Simulation summary

With PET-MAD-S 1.6 (machine-learned potential), we obtain for hexagonal SiGe [P-6m2] a mean atomic volume of 21.4 Å³ per atom.

Experimentally, Ta (Im-3m) has a volume of 18.06 Å³/atom (diffraction). Calculations on bcc Ta with DFT (PBE) yield a mean atomic volume of 18.3 Å³ per atom.

With PET-OMat-S (machine-learned potential), we obtain for CsK3Ta2Cl12 [P-4m2] a mean atomic volume of 30.0 Å³ per atom.

With PET-OMat-S (machine-learned potential), we obtain for hexagonal Pd6Si2Ge [P-6] a mean atomic volume of 14.7 Å³ per atom.

In experiments on CsAgO (I4/mmm), the volume is 26.96 Å³/atom (diffraction). With MACE-MPA-0 (machine-learned potential), we obtain for tetragonal CsAgO [I4/mmm] a mean atomic volume of 28.2 Å³ per atom.

Calculations on orthorhombic HgMg3S2Se2 [Amm2] with DFT (PBEsol) yield a mean atomic volume of 24.9 Å³ per atom.

With SevenNet-0 (machine-learned potential), we obtain for monoclinic MgSn4Se3Te2 [Cm] a mean atomic volume of 28.8 Å³ per atom.

In the lab, SiO2 (P63/mmc) shows a volume of 15.23 Å³/atom (diffraction). With rigid-ion Morse (force field), we obtain for beta-tridymite SiO2 a mean atomic volume of 17.0 Å³ per atom.

Calculations on rhombohedral GeSb2Se4 [R3m] with rev-vdW-DF2 yield a mean atomic volume of 26.0 Å³ per atom.

Calculations on monoclinic W2SeTe3 [Pm] with PBE+D3(BJ) yield a mean atomic volume of 23.8 Å³ per atom.

Calculations on ScZrCu2Si4 [P4mm] with PET-MAD-S 1.6 (machine-learned potential) yield a mean atomic volume of 15.6 Å³ per atom.

With PET-OMAD-S (machine-learned potential), we obtain for InGa2As3 [Cmc21] a mean atomic volume of 24.4 Å³ per atom.

With PET-MAD-S 1.6+D3(BJ) (machine-learned potential), we obtain for MgCd3O4 [Amm2] a mean atomic volume of 15.5 Å³ per atom.

Calculations on rhombohedral Mg2Hg2S3Se [R3m] with PET-OMAD-S (machine-learned potential) yield a mean atomic volume of 24.7 Å³ per atom.

Calculations on monoclinic Ga4GeS8 [C2/m] with SevenNet-l3i5 (machine-learned potential) yield a mean atomic volume of 23.5 Å³ per atom.

With DFT (PBE), we obtain for cubic NaLiSe [F-43m] a mean atomic volume of 22.8 Å³ per atom.

In the lab, HfCl4 (P2/c) shows a volume of 27.35 Å³/atom (diffraction). Calculations on monoclinic HfCl4 [P2/c] with DFT-LDA yield a mean atomic volume of 23.2 Å³ per atom.

Calculations on orthorhombic SnSi2Ge3 [Imm2] with DFT (PBEsol) yield a mean atomic volume of 23.4 Å³ per atom.

Experiment gives IrTe2 (C2) a volume of 23.77 Å³/atom (100 K, diffraction). Calculations on IrTe2 [C2/m] with PET-MAD-S 1.6 (machine-learned potential) yield a mean atomic volume of 24.4 Å³ per atom.

With MACE-MPA-0+D3(BJ) (machine-learned potential), we obtain for tetragonal Al2AsPO8 [I-4] a mean atomic volume of 15.9 Å³ per atom.

Calculations on monoclinic VSn4S10 [C2/m] with PET-OMat-S+D3(BJ) (machine-learned potential) yield a mean atomic volume of 21.5 Å³ per atom.

With DFT (PBE), we obtain for trigonal InAl3P4 [P3m1] a mean atomic volume of 22.2 Å³ per atom.

With PET-MAD-S 1.6 (machine-learned potential), we obtain for ThCr2Si2-type BaRu2As2 a mean atomic volume of 21.5 Å³ per atom.

Calculations on Janus SnSSe [P3m1] with SevenNet-0+D3(BJ) (machine-learned potential) yield a mean atomic volume of 23.2 Å³ per atom.